Simulation summary

When tetragonal Hf1 S8 V1 Zr2 (space group P$\bar{4}$m2, tetragonal) is calculated with PBE, the largest spin moment on one atom is 1.372 μB. When Ba3Mn2O8 (space group R-3m) is calculated with PBE, the largest spin moment on one atom is 1.721 μB. We ran PBE0 on spinel nickel orthogermanate (spins ferromagnetic) and found that its largest spin moment on one atom is 1.704 μB. Experimentally, Ni2GeO4 (cubic, Fd-3m) has an ordered moment of 2.2 μB (for Ni, 4.2 K). We ran r²SCAN on rhombohedral Cu1 O6 Sr3 V1 (space group R$\bar{3}$c, rhombohedral) and found that its largest spin moment on one atom is 0.000 μB. When tetragonal Al1 Eu3 F1 O4 (space group I4/mcm, tetragonal) is calculated with PBE+U, the largest spin moment on one atom is 6.740 μB. We ran PBEsol on GdBi (space group Fm-3m) (+0.8% biaxial strain in the (111) plane) and found that its largest spin moment on one atom is 6.779 μB, its energy relative to the unstrained cell is 0.826 meV/atom and its mean in-plane stress, positive in tension is 0.633 GPa. When orthorhombic Co1 K3 Ni1 O4 (space group Cmcm, orthorhombic) is calculated with r²SCAN, the largest spin moment on one atom is 1.620 μB. When orthorhombic B2 C5 Gd5 Re2 (space group Cmmm, orthorhombic) is calculated with PBE+U, the largest spin moment on one atom is 6.890 μB. We ran PBE+U on tetragonal F1 Li1 Ni2 O2 (space group P4/nmm, tetragonal) and found that its largest spin moment on one atom is 1.750 μB. We ran r2SCAN+rVV10 on Mn2P2S3Se3 (space group R3) and found that its largest spin moment on one atom is 4.376 μB. Experimentally, MnPS1.5Se1.5 (alloy, layered rhombohedral, MnPSe3 type, R-3) has an ordered moment of 4.37 μB (for Mn, 15 K, neutron magnetic PDF). When orthorhombic F7 Fe1 Li2 Pd1 (space group Imma, orthorhombic) is calculated with PBE+U, the largest spin moment on one atom is 4.400 μB. We ran PBE+U on tetragonal Ca2 Ge2 O8 V1 (space group P4bm, tetragonal) and found that its largest spin moment on one atom is 1.040 μB. We ran r²SCAN on cubic Mn1 O6 Sr2 Ti1 (space group Fm$\bar{3}$m, cubic) (remark: not the ground state) and found that its largest spin moment on one atom is 2.713 μB. We ran PBE+U on monoclinic Co3 Fe1 Ge2 O8 (space group C2/m, monoclinic) and found that its largest spin moment on one atom is 3.740 μB. When tetragonal Mn1 Rb1 Sb1 (space group P4/nmm, tetragonal) (+3% biaxial strain in the (001) plane) is calculated with TASK, the largest spin moment on one atom is 4.293 μB. In the lab, unstrained Mn1 Rb1 Sb1 (P4/nmm) shows an ordered moment of 4.22 μB (powder, for Mn, 9.9 K, neutron diffraction). We ran r²SCAN on hexagonal Cs2 F9 Mn3 Rb1 (space group P6$_{3}$/mmc, hexagonal) and found that its largest spin moment on one atom is 4.600 μB.